Na2Pb6BiSbO12 (R-3) | PBE | mean atomic volume 16.3 Å^3/atom
bcc Fe (Im-3m), at 2 GPa | RPBE | mean atomic volume 11.6 Å^3/atom; vs observed: Fe (Im-3m) at ambient pressure: volume = 11.77 Å³/atom (300 K, diffraction)
wurtzite MgTe (P63mc) | CHGNet 0.3.0 (machine-learned potential) | mean atomic volume 34.5 Å^3/atom; vs observed: volume = 33.00 Å³/atom (diffraction)
Ti3TaO8 (Immm) | PBEsol | mean atomic volume 10.8 Å^3/atom